Calculated properties

Crystal; System; Method; Remark; Result; expt.
TlSe-type InTe; at 4 GPa; revPBE; -; atomic volume 30.6 Å3/atom; InTe (Fm-3m) at ambient pressure: volume = 29.22 Å³/atom (diffraction)
ZrSnS4; sheet; DFT (r2SCAN); without LO-TO splitting; highest optical phonon frequency at Γ 353 1/cm; -